With GW (G0W0 from PBE), we obtain for ordered In<sub>0.5</sub>Al<sub>0.5</sub>N (P-4m2) a computed VBM–CBM gap of 2.07 eV. Experiment gives In0.5Al0.5N (alloy, wurtzite, P63mc) an optical gap of 2.56 eV (film, sputtered on sapphire, degenerate n-type 10^20-10^21 cm-3, Burstein-Moss shifted). With DFT-PBE, we obtain for Ta2NbN3 (Imm2) a computed VBM–CBM gap of 0.00 eV. With rev-vdW-DF2, we obtain for GeBi<sub>4</sub>Te<sub>7</sub> (P-3m1) a computed VBM–CBM gap of 0.39 eV. Experimentally, it has a band gap of 0.21 eV (powder, temperature dependence of resistivity in the intrinsic region). Calculations on LaScAl<sub>2</sub>O<sub>6</sub> (P-3m1) (constrained to the LaYAl<sub>2</sub>O<sub>6</sub> lattice) with DFT-PBE yield a computed VBM–CBM gap of 3.17 eV. With GW (G0W0 from PBE), we obtain for ordered AlTe<sub>0.5</sub>Se<sub>0.25</sub>S<sub>0.25</sub> (P3m1) (pressurized to 0.5 GPa) a computed VBM–CBM gap of 1.55 eV. With GW (G0W0 from PBE), we obtain for MgZn<sub>2</sub>S<sub>2</sub>Se (P3m1) a computed VBM–CBM gap of 2.58 eV. Calculations on NbWO<sub>4</sub> (I-4m2) (uniaxial strain ∥ [100]: +0.75%) with DFT (LDA) yield a computed VBM–CBM gap of 0.00 eV. Calculations on ordered Sc<sub>2</sub>Se<sub>1.5</sub>Te<sub>1.5</sub> (P2/m) with PBE+D3(BJ) yield a computed VBM–CBM gap of 0.37 eV. With DFT-r2SCAN, we obtain for 8H-zinc monosulfide (P6<sub>3</sub>mc) (-0.8% isotropic strain within the (0001) plane) a computed VBM–CBM gap of 2.76 eV. In experiments on unstrained ZnS (8H, P63mc), the band gap is 3.83 eV. Calculations on laurionite (HPbOCl) with GLLB-SC yield a computed VBM–CBM gap of 5.61 eV. Calculations on Na<sub>2</sub>Si<sub>2</sub>O<sub>5</sub> (disodium disilicate) (P4/mmm) with DFT-PBE yield a computed VBM–CBM gap of 1.12 eV. Calculations on Sn<sub>2</sub>BiTaO<sub>6</sub> (Pmm2) with PBE0@PBE yield a computed VBM–CBM gap of 3.14 eV.